Simulation summary

| Formula | Symmetry | experimental value | Method | r2SCAN+SOC band gap [eV] |
|---|---|---|---|---|
| Cs₂GeCl₄ | I4/mmm | - | r2SCAN+SOC | 1.62 |
| SnAg₂Se₃ | Cmc2₁ | SnAg2Se3 (phase not stated): band gap 0.81 eV (293 K, photoelectric gap, photoconductivity) | r2SCAN+SOC | 0.14 |
| ScLa₃S₆ | P2₁/m | - | r2SCAN+SOC | 1.42 |
| BaAu2SnSe3S | P1 | - | r2SCAN+SOC | 0.89 |
| CdNa₂O₂ | P2₁/c | - | r2SCAN+SOC | 1.39 |
| dilithium peroxide | P4₂/mnm | Li2O2 (P63/mmc): optical gap 3.0 eV (powder, 295 K, UV/Vis diffuse reflectance) | r2SCAN+SOC | 3.85 |
| HfCs₂Cl₄F₂ | C2/m | - | r2SCAN+SOC | 4.76 |
| CeKRbF₆ | P-31c | - | r2SCAN+SOC | 3.44 |